| Compound | Symmetry | Theory | E_f [eV/atom] | lab value |
|---|---|---|---|---|
| Ga1 Ge1 Na1 S4 | #82 | DFT (PBEsol) | -0.71 | - |
| ordered Hf0.5Zr0.5Re2 | #216 | optB88-vdW | -0.35 | - |
| Na2ScPS4 | P2/m | DFT (PBEsol) | -1.14 | - |
| Au1 Mg5 | #123 | r2SCAN meta-GGA | -0.20 | - |
| Ga2 Na2 Se1 Te3 | #5 | HSE06 hybrid DFT | -0.78 | - |
| PbSn3Te4 | Cmmm | PET-OMat-S (machine-learned potential) | -0.32 | - |
| TaTiC | Cm | HSE06 hybrid DFT | -0.69 | - |
| cubic Laves phase MgZn2 | - | optB86b-vdW | -0.13 | MgZn2 (P63/mmc): formation enthalpy = -32.7 kJ/mol (298 K, tin solution calorimetry) |